crystal, space group, system, theory, remark, result, experimental value
Ba2IrO4, #139, -1% equibiaxial strain in (001), PET-OMat-S (machine-learned potential), -, volume 15.7 Å³ per atom, -
Sr2Pd4ZnPb3, #115, -, r²SCAN, -, formation energy -0.55 eV per atom, -
HgBr2, #36, 1.5 GPa, optB88-vdW, doubtful, volume 27.2 Å³ per atom, HgBr2 (Cmc21) at ambient pressure: volume = 32.73 Å³/atom (diffraction)
Mn4PdFe, Amm2, -, MACE-MPA-0 (machine-learned potential), -, shear modulus (Hill average) 58.53 GPa; Young's modulus (Hill average) 148.2 GPa; Poisson's ratio (Hill average) 0.266; longitudinal speed of sound in a polycrystal 4.593 km/s; transverse speed of sound in a polycrystal 2.595 km/s; elastic Debye temperature 373.6 K, -
C6H4Br2O2S, #7, "+2% (001) biaxial strain, out-of-plane dimension fixed", DD-r2SCANH, -, calculated smallest direct gap 5.813 eV, -
ScGeIO6, #149, -, PBEsol, without LO-TO splitting, highest zone-center phonon frequency 617 cm⁻¹, -
AlSiO3, #162, -, HSE06, -, volume 10.7 Å³ per atom, -
ordered Sn0.5Si6.5Pb, #111, "+2.4% (001) biaxial strain, out-of-plane dimension fixed", HSE06, -, calculated band gap 0.46 eV, -
CoPd2IrGe8, C2, at 3 GPa, PBEsol, -, density of states within about 0.4 eV of the Fermi level 0.303 states/eV per atom, -
GaSe2, P1, +2.4% uniaxial strain along [100], PBEsol, -, volume 24.3 Å³ per atom, -
W2Rh2CoAl5, P-1, P-1 order, HSE06, doubtful: it includes the strain energy of another functional's geometry, formation energy -0.51 eV per atom, -
CaFeNiSi2, #22, -, OFR2, -, calculated band gap 0.00 eV, -